Computed values

Q: What does vdW-DF-cx give for bcc K?
A: The cell volume per atom is 74.2 Å^3/atom.
When K (Im-3m) is measured, the volume is 71.77 Å³/atom (66 K, diffraction).

Q: What does DFT-LDA give for mixed-valence perovskite CsAuCl3?
A: The cell volume per atom is 26.8 Å^3/atom.
When CsAuCl3 (I4/mmm) is measured, the volume is 30.49 Å³/atom (diffraction).

Q: What does HSEsol give for lacunar spinel GaV4Se8 (F-43m)?
A: The cell volume per atom is 20.3 Å^3/atom.
When it is measured, the volume is 20.02 Å³/atom (diffraction).

Task: estimate the hybrid DFT (HSE06) result for TaCl4 (C2/m).
Answer: cell volume per atom 30.7 Å^3/atom
When TaCl4 (C2/m) is measured, the volume is 24.57 Å³/atom (diffraction).